First-principles data

formula	space group	system	functional	remark	result	experiment
ZnSe2 (zinc diselenide)	Fm-3m	-	vdW-DF3-opt1	-	density of states within about 0.2 eV of the Fermi level 0.590 states/eV per atom; mean Fermi velocity 8.741 10⁵ m/s	-
chalcopyrite ZnGeAs2	I-42d	-	HSE06 hybrid DFT	-	volume 22.7 Å³ per atom	volume = 22.40 Å³/atom (diffraction)
Ta3Nb4	R3m	-	r2SCAN meta-GGA	-	formation energy 0.00 eV per atom	-
Mn3Al2Sn	Cmmm	-	LDA (VWN)	-	computed band gap 0.00 eV	-
Co4Cu3	I4/mmm	-3% axial strain in the [100] direction	vdW-DF-cx	-	density of states within about 0.2 eV of the Fermi level 1.034 states/eV per atom; spin polarisation near the Fermi level -61.37 %; largest spin moment on one atom 1.445 μB	-
InSH	Pm	-2% uniaxial strain along [001]	r2SCAN+D4	-	hole mass (harmonic mean over directions) 2.479 m_e	-
Cs2NaTiCl6	Fm-3m	at 6 GPa	r2SCAN meta-GGA	doubtful: the average over energy may be far from the value at the Fermi level itself, and can even change the other way	density of states within about 0.2 eV of the Fermi level 0.684 states/eV per atom	-
PdNi2B	Cmcm	-	GAM	-	formation energy -0.27 eV per atom	-